Computed values

PBEsol gives AuAgCuIn (11-20) (space group No. 156) (6.0 Å slab) a computed E_gap of 0.00 eV.
optPBE-vdW predicts that CeSb (001) (space group No. 225) (6.3 Å slab) has a computed E_gap of 0.00 eV. Experimentally, bulk CeSb (Fm-3m) has a band gap of 0 eV (a metal, no gap).
HSE06 predicts that a slab model of the (100) surface of CuAsSe₂ (approximately 8 Å thick, indexed in the ordered unit cell, with Sb on the outermost As sites) has a computed E_gap of 0.87 eV.
r2SCAN gives the (11-20) surface of CuSe2 (space group P63/mmc) (9.5 Å film) a computed E_gap of 0.00 eV. Experiment gives bulk CuSe2 (Pa-3) a band gap of 0 eV (a metal, no gap).